crystal	symmetry	method	remark	result	expt.
AlAsTe	#62	HSE06	-	calculated lowest direct bandgap 1.12 eV; calculated band gap including spin-orbit coupling 1.08 eV	-
Li₂SnS₃	#15	HSE06	-	calculated lowest direct bandgap 2.35 eV	band gap = 2.38 eV
BiZrO3F	P-1	HSE06	-	calculated lowest direct bandgap 4.61 eV	-
AlSb₂Te₂Cl₄	#2	HSE06	-	calculated lowest direct bandgap 1.42 eV	-
Ca₄Al₆O₁₂Se	#217	HSE06	-	calculated lowest direct bandgap 4.59 eV	-
Sb₃S₂	#12	HSE06	-	calculated lowest direct bandgap 0.83 eV	-
Li₂PbGeS₄	#121	HSE06	-	calculated lowest direct bandgap 3.09 eV; calculated band gap including spin-orbit coupling 2.14 eV	band gap = 2.41 eV (tetragonal)
tricalcium aluminate (Ca₃Al₂O₆)	#148	HSE06	-	calculated lowest direct bandgap 5.23 eV	-
HgCd4Te5	R3m	HSE06	-	calculated lowest direct bandgap 1.03 eV; calculated band gap including spin-orbit coupling 0.73 eV	HgCd4Te5 (alloy, F-43m): band gap = 1.05 eV (300 K, optical transmission)
Na₃GeO₃(NH₂)	#2	HSE06	-	calculated lowest direct bandgap 4.98 eV	-
Rb₂Ge₂S₅	#15	HSE06	-	calculated lowest direct bandgap 3.58 eV; calculated band gap including spin-orbit coupling 3.58 eV	-
ZnSiAsP	#24	HSE06	-	calculated lowest direct bandgap 1.85 eV; calculated band gap including spin-orbit coupling 1.75 eV	-
K₂Zn₅As₄	#63	HSE06	-	calculated lowest direct bandgap 1.40 eV; calculated band gap including spin-orbit coupling 1.01 eV	-
sodium chloride (NaCl)	#194	HSE06	-	calculated lowest direct bandgap 6.13 eV	NaCl (cubic, Fm-3m): band gap = 8.8 eV
KDyO₂	#166	HSE06	4f levels left out	calculated lowest direct bandgap 5.67 eV	-
MgCdSn₂(SO₄)₆	#146	r²SCANh	-	calculated lowest direct bandgap 4.77 eV; calculated band gap including spin-orbit coupling 4.73 eV; ρ_calc 3.40 g/cm³; energy above the convex hull of competing phases -8 meV per atom	-
Ca₃PbS₄	#47	HSE06	-	calculated lowest direct bandgap 2.81 eV; calculated band gap including spin-orbit coupling 2.05 eV	-
Sr₂Bi₂S₅	#62	HSE06	-	calculated lowest direct bandgap 2.20 eV; calculated band gap including spin-orbit coupling 1.59 eV	-
Ca₅MgO₆	#12	HSE06	-	calculated lowest direct bandgap 6.03 eV	-
half-Heusler LiMgSb	-	HSE06	-	calculated lowest direct bandgap 2.51 eV; calculated band gap including spin-orbit coupling 1.44 eV	-
clinopyroxene magnesium metagermanate	-	HSE06	-	calculated lowest direct bandgap 4.78 eV; calculated band gap including spin-orbit coupling 4.64 eV; ρ_calc 4.40 g/cm³; energy above the convex hull of competing phases -15 meV per atom	MgGeO3 (Pbca): optical gap = 5.68 eV (polycrystal, 295 K, diffuse reflectance); MgGeO3 (ilmenite, R-3): density = 4.97 g/cm³
CsErW₂O₈	#15	HSE06	4f levels left out	calculated lowest direct bandgap 4.93 eV	-
CdAsP	#33	HSE06	-	calculated lowest direct bandgap 1.90 eV	-
Sr₄LaO(BO₃)₃	#8	HSE06	-	calculated lowest direct bandgap 5.78 eV	-